Simulation summary

## Cr3ReO8 (Cmmm, no. 65)
r2SCAN results
largest atomic moment: 2.23 μB
magnetisation: 0.87 T
size of the spin polarisation at Fermi level: 100 %
lead of parallel spins over the best other order: 26 meV per magnetic atom

## MnCoGa4 (P4_2/mmc, no. 131)
r2SCAN results
largest atomic moment: 3.15 μB
magnetisation: 0.21 T
size of the spin polarisation at Fermi level: 11 %

## LuFe2Ga8 (I4/mmm)
r2SCAN results
largest atomic moment: 2.59 μB
magnetisation: 0.00 T
size of the spin polarisation at Fermi level: 0.0 %
lead of parallel spins over the best other order: -43.6 meV per magnetic atom

## CoCl2 (I-42d, no. 122)
r²SCAN+U results
largest atomic moment: 2.58 μB
magnetisation: 0.00 T
lead of parallel spins over the best other order: -22 meV per magnetic atom
measured: CoCl2 (rhombohedral, R-3m): ordered moment 3.1 μB (for Co, neutron diffraction)

## Mo3S4 (P-1, no. 2)
r2SCAN results
largest atomic moment: 0.29 μB
magnetisation: 0.00 T
size of the spin polarisation at Fermi level: 0.0 %
lead of parallel spins over the best other order: -2 meV per magnetic atom

## K2Ca2CuO2(CO3)2 (Cmce)
r2SCAN results
largest atomic moment: 0.50 μB
magnetisation: 0.00 T
lead of parallel spins over the best other order: -65 meV per magnetic atom

## Na4Mn4P3N (Pmmn, no. 59)
r2SCAN results
largest atomic moment: 3.41 μB
magnetisation: 0.00 T
lead of parallel spins over the best other order: -590 meV per magnetic atom

## alpha-VO(SO4)
r2SCAN results
largest atomic moment: 0.71 μB
magnetisation: 0.15 T
lead of parallel spins over the best other order: 1 meV per magnetic atom

## ZnVO2 (R-3m, no. 166)
r2SCAN results
largest atomic moment: 2.13 μB
magnetisation: 0.00 T
lead of parallel spins over the best other order: -279 meV per magnetic atom

## Na2FeInO4 (P2/m)
r²SCAN+U results
largest atomic moment: 4.04 μB
magnetisation: 0.00 T
lead of parallel spins over the best other order: -5 meV per magnetic atom

## Zr2VH6 (I4/mmm)
r2SCAN results
largest atomic moment: 1.43 μB
magnetisation: 0.32 T
size of the spin polarisation at Fermi level: 9 %
lead of parallel spins over the best other order: 28.1 meV per magnetic atom

## VCl2 (Pnn2)
r²SCAN+U+rVV10 results
largest atomic moment: 2.50 μB
magnetisation: 0.00 T
lead of parallel spins over the best other order: -100 meV per magnetic atom

## rhombohedral Y2Ni7
r2SCAN results
largest atomic moment: 0.48 μB
magnetisation: 0.16 T
size of the spin polarisation at Fermi level: 42 %
measured: ordered moment 0.06 μB (polycrystal, for Ni, 4 K, SQUID magnetisation at 50 kOe), saturation moment per atom 0.06244 μB (3-layer polytype, polycrystal, 5 K, magnetisation to 9 T)

## Ti2AuZn (I4/mmm, no. 139)
r2SCAN results
largest atomic moment: 0.78 μB
magnetisation: 0.00 T
size of the spin polarisation at Fermi level: 0.0 %
lead of parallel spins over the best other order: -9 meV per magnetic atom

## LiCuMn2O6 (R3)
r2SCAN results
largest atomic moment: 2.40 μB
magnetisation: 0.51 T

## YMnFe2Co2 (Imm2, no. 44)
r2SCAN results
largest atomic moment: 3.86 μB
magnetisation: 1.57 T
size of the spin polarisation at Fermi level: 40 %
lead of parallel spins over the best other order: 166 meV per magnetic atom

## Cr2O3F (Pmc2_1, no. 26)
r²SCAN+U results
largest atomic moment: 2.26 μB
magnetisation: 0.91 T
size of the spin polarisation at Fermi level: 100 %
lead of parallel spins over the best other order: 38 meV per magnetic atom

## K6Lu5VO12 (R3m, no. 160)
r²SCAN+U results
largest atomic moment: 1.23 μB
magnetisation: 0.00 T
lead of parallel spins over the best other order: -18 meV per magnetic atom

## RbF3 (C2/m, no. 12)
PBE0 results
largest atomic moment: 0.51 μB
magnetisation: 0.13 T

## Li4MnH6 (Im-3m, no. 229)
r2SCAN results
remark: the magnetic order is undecided
largest atomic moment: 0.76 μB
magnetisation: 0.00 T
lead of parallel spins over the best other order: -1 meV per magnetic atom

## MnO2 (P2_1/c, no. 14)
r2SCAN results
largest atomic moment: 2.38 μB
magnetisation: 0.00 T
lead of parallel spins over the best other order: -46 meV per magnetic atom
measured: MnO2 (P42/mnm): ordered moment 2.34 μB (for Mn)

## LiNi2FeO4 (I-4m2, no. 119)
r²SCAN+U results
largest atomic moment: 3.91 μB
magnetisation: 0.00 T
lead of parallel spins over the best other order: -131 meV per magnetic atom

## Ag2Ni2TiO5 (Pm, no. 6)
r²SCAN+U results
remark: the magnetic order is undecided
largest atomic moment: 1.67 μB
magnetisation: 0.20 T
lead of parallel spins over the best other order: -14 meV per magnetic atom

## MoCr2Co2Be18 (Fd-3m, no. 227)
r2SCAN results
remark: the magnetic order is undecided
largest atomic moment: 2.70 μB
magnetisation: 0.27 T
size of the spin polarisation at Fermi level: 0.0 %